DFT results

Within r²SCAN, CsAs3F10 in P2_1/m is found to have a volume of 18.4 Å³ per atom.

Within r2SCAN+U, SrCaMn2O6 in C2221 is found to have a largest atomic moment of 2.52 μB, a magnetisation of 0.00 T and a lead of parallel spins over the best other order of -42 meV per magnetic atom.

Experiment gives CuSO4 (Pnma) a volume of 11.30 Å³/atom (diffraction). Within r²SCAN, CuSO4 in Pnma is found to have a volume of 11.3 Å³ per atom.

As measured, MnLi2O3 (C2/m) has an ordered moment of 2.29 μB (for Mn, roughly, at 10 K, by neutron diffraction, on a single crystal). Within r2SCAN+U, MnLi2O3 in P31m (remark: the magnetic order is undecided) is found to have a largest atomic moment of 2.60 μB, a magnetisation of 0.65 T and a lead of parallel spins over the best other order of 0.4 meV per magnetic atom.

ZnLi2B2O5 in P1 was studied in HSE, where its formation energy equals -2.28 eV per atom.

ScAlSi in F-43m was studied in r²SCAN, where its formation energy equals -0.21 eV per atom.

TiLuO3 in R32 was studied in r²SCAN, where its largest atomic moment equals 0.66 μB, its magnetisation equals 0.00 T and its lead of parallel spins over the best other order equals -5 meV per magnetic atom.

Within r²SCAN, Ta5Ge3B in P6_3/mcm is found to have a density of 13.82 g/cm³, an energy above competing phases of 12 meV/atom, a cohesive energy of 6.90 eV/atom and a states at Fermi level of 0.43 per eV per atom.